orthorhombic ordered Mg$_{0.5}$Zn$_{0.5}$ (Pmmn)
functional: GGA-PBEsol
D(E) averaged from about 0.2 eV below to about 0.2 eV above E$_{F}$: 0.280 states/eV per atom
average Fermi velocity: 10.20 10⁵ m/s

InBiSe$_{3}$, freestanding sheet, in-plane strain ε$_{xx}$ = ε$_{yy}$ = -0.8%
functional: DFT-LDA
remark: doubtful
electron affinity: 5.2 eV

Na3Ag2Cl5 (Immm)
functional: PET-OMat-S (machine-learned potential)
cell volume per atom: 23 Å3/atom

HfSi (P63/mmc)
functional: PET-OMAD-S (machine-learned potential)
cell volume per atom: 19 Å3/atom
observed: HfSi (Pnma): volume = 16.97 Å³/atom (diffraction)

hexagonal ZnLiSb, point defect S$_\text{Sb}$, with 12.5% sulfur
functional: GGA-PBEsol
a-axis lattice constant: 4.374 Å
unit cell dimension c: 7.026 Å
⟨d⟩ from the doped site to its 10 NNs: 2.869 Å
relative change in mean atomic volume: -1.885 %

YScInN3 (I4mm)
functional: PET-MAD-S 1.6 (machine-learned potential)
K$_{0}$: 176 GPa

Mg3Sc (Pm-3m)
functional: r²SCAN
remark: doubtful: it includes the strain energy of another functional's geometry
E$_{f}$: 0.0 eV per atom

In2GaTe2Se (P3m1)
functional: PET-OMAD-S (machine-learned potential)
single-crystal elastic constant C44: 20.28 GPa

cubic Rh$_{2}$MnO$_{4}$ (Fd$\bar{3}$m)
functional: r²SCAN
remark: not the ground state
magnetization M: 0.7 μB/atom

Cs3La3Si2I4 (Cc), Hf substituting for La (site 1 of 3), 1 in 6
functional: r²SCAN
total spin moment per cell: 1 μB
maximum site-projected spin moment: 0.165 μB

monoclinic Ga$_{4}$BaSe$_{7}$ (Pc)
functional: GGA-PBE
calculated widest gap in the density of states around E$_{F}$: 1.609 eV
calculated energy gap between occupied and unoccupied states: 1.609 eV
observed: band gap = 2.73 eV

NbS$_{2}$, point defect Va$_\text{S}^{0}$ in a sheet, supercell of 36 atoms
functional: GGA-PBE
work function Φ: 5.9 eV

monoclinic Pd$_{3}$PtSiGe$_{3}$ (Pm), point defect Ge$_\text{i}^{0}$, vs. pure elements, 32 atoms/cell
functional: GGA-PBE
defect formation enthalpy ΔH$_{f}$: 3.1 eV

orthorhombic TiN (Immm)
functional: GGA-PBE
D(E) averaged from about 0.4 eV below to about 0.4 eV above E$_{F}$: 0.411 states/eV per atom

rhombohedral BiSbTe$_{3}$ (R3m), freestanding sheet, 2 layers thick
functional: MACE-MPA-0+D3(BJ) (machine-learned potential)
cleavage energy: 0.5 J/m^2

trigonal GaInPSb(11$\bar{2}$0) surface (P3m1), d$_{slab}$ = 4.3 Å
functional: SevenNet-0 (machine-learned potential)
surface formation energy: 0.2 J/m^2

MgZnSe2 (R3m), (11-20) surface, 8.2 Å film
functional: PBEsol+D3(BJ)
remark: doubtful: it includes the strain energy of another functional's geometry
surface formation energy: 0.7 J/m^2

cubic perovskite MoBaO$_{3}$, point defect Ba$_\text{Mo}^{0}$, supercell of 35 atoms
functional: DFT-LDA
D(E) averaged from about 0.4 eV below to about 0.4 eV above E$_{F}$: 0.321 states/eV per atom

cubic Zr$_{8}$C$_{7}$N (Fm$\bar{3}$m)
functional: GGA-PBE
E$_{f}$: -1.1 eV per atom

monoclinic AlGa$_{2}$BAs$_{4}$ (Pm)
functional: GGA-PBE
E$_{f}$: -0.2 eV per atom

CsCl-type PdMn(110) surface, d$_{slab}$ = 8.7 Å
functional: r²SCAN
remark: not the ground state; doubtful: it includes the strain energy of another functional's geometry
surface formation energy: 1.4 J/m^2

corundum-type Ti$_{2}$O$_{3}$(10$\bar{1}$1) surface (R$\bar{3}$c), d$_{slab}$ = 4.2 Å
functional: BLYP
electron affinity: 2.8 eV

monoclinic V$_{2}$TiWO$_{8}$ (Pm)
functional: DFT-LDA
D(E) averaged from about 0.4 eV below to about 0.4 eV above E$_{F}$: 0.455 states/eV per atom
near-E$_{F}$ spin polarization: 46.24 %
maximum site-projected spin moment: 1.093 μB

NaCl-type CsCl(001) surface, d$_{slab}$ = 10.6 Å
functional: HSE
E$_{vac}$ − E$_{VBM}$: 6.7 eV
observed: CsCl (Pm-3m): ionisation energy = 7.71 eV (photoelectric threshold)

CdBr2, sheet
functional: PET-OMAD-S (machine-learned potential)
mean in-plane stiffness (2D Young's modulus): 23.70 N/m

trigonal ordered Sn$_{0.5}$Ge$_{0.5}$ (P3m1), point defect Va$_\text{Sn}^{0}$ (next to 4 Sn), supercell of 32 atoms
functional: GGA-PBEsol
D(E) averaged from about 0.4 eV below to about 0.4 eV above E$_{F}$: 0.272 states/eV per atom

rhombohedral Ta$_{4}$ZrC$_{5}$ (R$\bar{3}$m), point defect Mn$_\text{Zr}$, 1 out of 4
functional: GGA-PBE
D(E) averaged from about 0.4 eV below to about 0.4 eV above E$_{F}$: 0.319 states/eV per atom
near-E$_{F}$ spin polarization: 3.63 %
total spin moment per cell: 2.587 μB
maximum site-projected spin moment: 2.502 μB

hexagonal WNbS$_{2}$Te$_{2}$ (P$\bar{6}$m2), point defect Ga$_\text{W}$, 1 out of 4
functional: rev-vdW-DF2
a-axis lattice constant: 3.395 Å
unit cell dimension c: 13.30 Å
⟨d⟩ from the doped site to its 6 NNs: 2.826 Å
relative change in mean atomic volume: 1.386 %

orthorhombic Ni$_{2}$GeNb(100) surface (Pmmn), d$_{slab}$ = 8.0 Å
functional: GGA-PBE
work function Φ: 4.5 eV

monoclinic ordered Hf$_{0.5}$Zr$_{0.5}$N (Pm), point defect O$_\text{N}$ (site 1 of 6), 1 out of 12
functional: GGA-PBEsol
energy of substitution: -1.1 eV

monoclinic Al$_{3}$Ga$_{2}$InAs$_{2}$P$_{4}$ (Cm)
functional: GGA-PBEsol
electron effective mass m*: 0.19 mₑ

trigonal ordered In$_{0.5}$Ga$_{0.5}$Sb(11$\bar{2}$0) surface (P3m1), d$_{slab}$ = 4.5 Å
functional: vdW-DF-cx
electron affinity: 3.6 eV